DFT (PBE) run on CoIn2 (space group I4/mmm) finished: computed band gap = 0.0 eV
PBE+D3(BJ) run on MgZn3S3Se (space group R3m) finished: computed band gap = 1.7 eV
DFT (PBEsol) run on Ge5S2Se2Te (space group R-3m) finished: computed band gap = 0.0 eV
PBE0@PBE run on AlCl3 (aluminum chloride), two-dimensional crystal finished: computed band gap = 7.9 eV
DFT-LDA run on ordered Cd0.25Zn0.75S (space group P3m1), under biaxial strain of -0.75% in the (10-10) plane finished: computed band gap = 1.7 eV [experiment: Cd0.25Zn0.75S (alloy, P63mc): band gap = 3.2 eV (film, optical absorption)]
DFT (PBEsol) run on Zr2TiSiO8 (space group Cmmm), uniaxial [100] strain of -3% finished: computed band gap = 1.7 eV
HSE06 hybrid DFT run on Rb4PtPdF12 (space group R-3m) finished: computed band gap = 3.6 eV
PBE0@PBE run on beta-GaAlO3 (space group C2/m), uniaxial [010] strain of +3% finished: computed band gap = 5.4 eV [experiment: GaAlO3 (alloy, R-3c): band gap = 6.45 eV (film, XPS energy-loss onset)]
PBE0 run on CsScI4 (space group Cmmm) finished: computed band gap = 3.3 eV
TPSS run on TaVSe2 (space group R-3m) (remark: doubtful) finished: computed band gap = 0.0 eV
HSE06 hybrid DFT run on ordered Ga0.5Al0.5As (space group P3m1) finished: computed band gap = 1.6 eV
PBEsol0 run on TiSO5 (space group Pnma), at 3 GPa finished: computed band gap = 4.5 eV